DFT results

Compound	Space group	Case	experimental value	Method	Theoretical band gap [eV]
AsMnO8SbSn	Cm, no. 8	-	-	DFT (PBE)	0.00
YPO4	-	(100) film, about 10 Å thick, with S for the outermost O	-	r2SCAN meta-GGA	3.28
Ga2TeSe	P3m1	-	GaTe0.5Se0.5 (alloy, monoclinic, C2/m): band gap = 1.8 eV (nanostructure, photoluminescence)	PBE0@PBE	1.36
CdHgS4Zn2	P3m1, no. 156	-	-	HSE06@PBE	1.56
beta-indium(II) selenide	-	2D form, 1L	InSe (P63/mmc): band gap = 1.34 eV (as the energy of the lowest free exciton, at 17 K, by optical absorption, on a single crystal)	LDA (VWN)	1.44
SrLaI4	-	(001) film, about 9 Å thick, with Se for the outermost I	-	DFT (PBE)	0.00
GeO6Ti2	C2, no. 5	-	-	HSE06 hybrid DFT	5.54
Al6CoNi3Ru2	Cmmm, no. 65	(010) surface, 12.5 Å thick	-	r²SCAN+rVV10	0.00
LaNaOSe	R3m, no. 160	(11-20) surface, 16.0 Å thick	-	PBE+D3	1.86
CaTe4Y2	P2/m, no. 10	-	-	GW (G₀W₀@PBEsol)	1.38
In2AlGaP4	Cm	-	Al0.25Ga0.25In0.5P (alloy, F-43m): band gap = 2.25 eV (disordered alloy, at direct-indirect crossover composition)	r2SCAN meta-GGA	1.66
MgTe2Zn	P3m1, no. 156	(11-20) surface, 4.4 Å thick	-	WC	3.02